First-principles data

MgSnN2 (magnesium tin nitride) (P-6m2, No. 187)
functional: DFT-PBE
density of states within about 0.4 eV of the Fermi level: 0.078 states/eV per atom

LaYNb2O8 (C2, No. 5)
functional: DFT-PBE
remark: doubtful: it includes the strain energy of another functional's geometry
formation energy: -3.16 eV/atom

YbH2 (Pnma), (100) surface, 11.3 Å film
functional: r2SCAN+rVV10
remark: doubtful: it includes the strain energy of another functional's geometry
surface energy: 0.96 J/m2

half-Heusler hafnium nickel tin (F-43m, No. 216), aluminum replacing tin (Al_Sn), 1-in-8 replacement
functional: DFT-PBE
substitution energy: 0.67 eV

ScAg2 (I4/mmm), (100) surface, 8.9 Å film
functional: DFT-PBE
surface energy: 1.36 J/m2

zinc-blende ZnS
functional: DFT-PBEsol
volume: 19.1 Å³/atom
lab value: volume = 19.78 Å³/atom (diffraction)

VGeSn (Fdd2, No. 43), (010) surface, 6.7 Å slab
functional: DFT-r2SCAN
magnetic moment: 0.78 μB/atom

Hf3Ti2NbN6 (Pm)
functional: DFT-PBE
density of states within about 0.4 eV of the Fermi level: 0.355 states/eV per atom

hexagonal cadmium telluride (P63mc, No. 186), (10-10) surface, 7.9 Å slab
functional: HSE06@PBE
calculated smallest direct gap: 2.148 eV
lab value: CdTe (P63mc): band gap = 1.47 eV (film, UV-Vis absorption)

B1 lead sulfide, selenium replacing sulfur (Se_S), 1-in-16 replacement
functional: DFT-PBEsol
substitution energy: 0.08 eV

NiPS (P213), Br substituting for S, 1 in 8
functional: DFT-PBE
lattice constant a: 5.597 Å
mean distance from the doped site to its 4 nearest neighbours: 2.457 Å
change in volume per atom: 2.497 %

ordered CdS0.5Se0.5 (P3m1, No. 156)
functional: HSE06@PBE
calculated band gap: 1.50 eV

CoTa3S6 (P6322, No. 182)
functional: DFT-PBEsol
lattice constant a: 5.670 Å
lattice constant c: 11.49 Å
density: 8.244 g/cm³
mean distance to the nearest neighbour: 2.335 Å
mean distance from Ta to its 6 nearest neighbours: 2.461 Å
lab value: a = 5.74, c = 11.932 Å (ordered 2s-NbS2 superstructure, X-ray powder diffraction)

ordered Sn0.5Ge0.5O2 (P21/c, No. 14)
functional: DFT-PBE
remark: doubtful: it includes the strain energy of another functional's geometry
formation energy: -1.31 eV/atom

WMoTe4 (Pmmn), sheet, 1 layer
functional: DFT-PBE
remark: doubtful: it includes the strain energy of another functional's geometry
formation energy: -0.17 eV/atom

ScAl2N3 (P-3m1, No. 164), neutral interstitial hydrogen atom (H_i), simulation box of 36 atoms
functional: DFT-r2SCAN
largest spin moment on one atom: 0.166 μB